First-principles data

1. Pd₃Cu₂In₂ (space group C2/m): PET-OMat-S (machine-learned potential) G_VRH 31.34 GPa, Young's modulus (Voigt–Reuss–Hill average) 86.82 GPa, ν_VRH 0.385, vL (polycrystal) 4.083 km/s, shear sound speed (polycrystalline) 1.764 km/s, Debye characteristic temperature from elastic data 235.9 K
2. Co₄Pd₃ (space group C2/m), non-spin-polarized: PBEsol lattice constant a 10.87 Å, b-axis lattice constant 2.595 Å, c-axis length 6.310 Å, mass per unit volume 10.94 g cm⁻³, mean nearest-neighbour distance 2.422 Å
3. FeCl₂F₆ (space group R3̄), external pressure of 6 GPa: PBEsol electronic density of states near the Fermi level (within about 0.2 eV) 0.511 states/eV per atom, spin polarization ratio near the Fermi energy 91.04 %, largest on-site spin moment 2.134 Bohr magnetons
4. Y₃TiCo₈ (space group R3m): r²SCAN (remark: doubtful) mean atomic volume 14.7 Å^3/atom
5. RbTiPO₅ (space group Pna2₁), external pressure of 5 GPa: HSE06 theoretical smallest direct gap 4.925 eV, hole eff. mass (directional harmonic avg.) 1.765 m_0; vs expt.: RbTiPO5 (Pna21) at ambient pressure: optical gap 3.22 eV (along c, polarized transmission)
6. Pb₂LaNbO₆ (space group C2/m): r²SCAN enthalpy of formation -2.50 eV/atom
7. HfTiVTa₂C₅ (space group Pm), +1.6% (001) biaxial strain: TM electronic density of states near the Fermi level (within about 0.4 eV) 0.329 states/eV per atom
8. Cs₃AgH₄ (space group Imm2): r²SCAN mean atomic volume 25.4 Å^3/atom
9. PbGeTeO₆ (space group P6̄c2): r²SCAN bulk modulus K 116 GPa
10. AlIn₂GaP₃Sb (space group Pm), +1.6% (001) biaxial strain: r²SCAN mean atomic volume 25.7 Å^3/atom
11. Mo3Co2Ni (space group P-6m2): PBEsol (remark: without LO-TO splitting) highest phonon wavenumber at q = 0 (without LO–TO splitting) 248 cm-1
12. Ba₃Ge₄ (space group Cmmm), -1.5% (001) biaxial strain: PET-MAD-S 1.6 (machine-learned potential) strain energy 2.842 meV/atom, avg. in-plane stress (+ = tension) -0.980 GPa